Computed values

| crystal | symmetry | case | functional | volume per atom [Å³/atom] | experiment |
|---|---|---|---|---|---|
| Ag2CoSn | Fm-3m | - | DFT (PBE) | 17.7 | - |
| PtHfS4 | P2/m, #10 | -1.5% biaxial strain parallel to (100) | rVV10 | 20.7 | - |
| InAuO2 | P63/mmc, #194 | -2.4% uniaxial strain parallel to [11-20] | DFT (PBEsol) | 14.5 | - |
| Zn4OSe3 | R3m | - | PBE+U | 20.2 | - |
| Heusler Ni2FeSi | - | - | SevenNet-l3i5 (machine-learned potential) | 11.5 | - |
| VTaC | P3m1, #156 | - | DFT (PBE) | 12.5 | - |
| FeCoB2 | Pmc21 | +0.8% uniaxial strain along [001] | DFT (PBE) | 7.9 | - |
| willemite-II Si3N4 | I-43d, #220 | -1.2% biaxial strain parallel to (111) | GFN1-xTB (tight binding) | 10.3 | unstrained Si3N4 (P63/m): volume 10.40 Å³/atom (295 K, diffraction) |
| CaCdO2 | P-4m2, #115 | - | DFT (PBEsol) | 16.7 | - |
| ScLaCaO4 | I4mm, #107 | - | MACE-MPA-0 (machine-learned potential) | 14.3 | - |
| GeSb2SeTe3 | R3m, #160 | - | DFT (PBEsol) | 27.7 | - |
| MnTe | P63/mmc, #194 | +1% biaxial strain parallel to (11-20) | MACE-MPA-0 (machine-learned potential) | 24.2 | unstrained MnTe (Fm-3m): volume 26.73 Å³/atom (diffraction) |
| Bi2Sb2S3Te3 | Cm, #8 | -0.75% uniaxial strain parallel to [010] | PET-MAD-S 1.6+D3(BJ) (machine-learned potential) | 29.5 | - |
| MgScSe2I | I-4m2 | - | DFT (PBEsol) | 28.9 | - |
| Ge2Al2O5 | P-3m1, #164 | - | rev-vdW-DF2 | 11.1 | - |
| CdMgNF | P3m1, #156 | -1.5% biaxial strain parallel to (0001) | PET-OMat-S (machine-learned potential) | 15.7 | - |